DFT results

compound	space group	case	theory	result	observed
SnP	P3̄m1	(112̄0) facet, film thickness 4.2 Å	DFT-PBE	mean nearest-neighbour distance 2.377 Å; distance between the top and bottom atomic planes of the slab 2.523 Å; shortest interatomic contact 2.167 Å	-
NiCuAl	Imm2	-	AM05	computed electronic band gap 0.0 eV	-
Al₂CTe	R3m	(112̄0) facet, film thickness 5.4 Å	DFT-PBEsol	surface energy γ 0.8 J/m^2	-
MoPb2	P6222	(0001) surface, 12.6 Å film	DFT (r2SCAN)	surface energy γ 0.6 J/m^2	-
Ga₂TeSe	P3m1	-	PBE+D3(BJ)	computed smallest valence-to-conduction band gap at the same k-point 0.339 eV	GaTe0.5Se0.5 (alloy, monoclinic, C2/m): band gap = 1.8 eV (nanostructure, photoluminescence)
hexagonal close-packed Mg	-	(0001) facet, film thickness 10.3 Å	DFT-PBEsol	mean nearest-neighbour distance 3.172 Å; distance between the top and bottom atomic planes of the slab 7.833 Å; shortest interatomic contact 3.169 Å	-
Pt₂Si₃	P6₃/mmc	neutral vacancy on the silicon sublattice (4-fold site), periodic cell with 30 atoms	DFT-PBE	density of electronic states g(E) within roughly 0.4 eV on either side of the Fermi level 0.310 states/eV per atom	-
Ba₂S₃	I4₁md	-	PBEsol+D3(BJ)	volume per atom 27 A^3/atom	-